crystal & symmetry & system & method & remark & E_vac − E_CBM [eV] & measured \\
\hline
ordered PbS₀.₂Se₀.₈ & No. 71 & (010) slab, 12.4 Å film & DFT-PBEsol & - & 3.56 & - \\
LiGaS₂ & No. 31 & (100) slab, 17.1 Å film & DFT-r2SCAN & - & 3.71 & - \\
Na₂CeYSe₄ & No. 12 & (010) slab, 4.2 Å film & DFT-PBEsol & - & 3.15 & - \\
WSeS & - & ultrathin sheet & DFT-PBEsol & doubtful & 3.29 & - \\
HfSn₂S₄Se₂ & No. 8 & ultrathin sheet, 2 layers & optB88-vdW & doubtful & 6.19 & - \\
CdCl₂ & No. 166 & ultrathin sheet, 5 layers & HSE06@PBE & - & 3.95 & - \\
BiSbSeTe₂ & - & ultrathin sheet & DFT-r2SCAN & - & 4.44 & - \\
β-Ge3N4 & P63/m & (0001) surface, 7.7 Å film & PBE+D3 & - & 5.14 & - \\
2H-MoTe2 & P63/mmc & sheet, 2 layers & DFT (LDA) & - & 4.13 & MoTe2 (P63/mmc): electron affinity = 4.14 eV (film, 5.6 nm, UPS valence edge combined with the Tauc gap) \\
ordered Sb₂Se₀.₅Te₂.₅ & No. 8 & (010) slab, 4.2 Å film & DFT-PBE & - & 3.51 & - \\
Al₂CO & No. 187 & (11-20) slab, 6.9 Å film & DFT-PBE & - & 2.96 & - \\
GeBiSbSe₄ & No. 160 & ultrathin sheet, 1 layer & r²SCAN+rVV10 & doubtful & 4.70 & - \\